crystal & symmetry & functional & V/N [Å^3/atom] & experiment \\
\hline
LiAsSe2 & Cc & hybrid DFT (HSE06) & 22.7 & volume 21.74 Å³/atom (100 K, diffraction) \\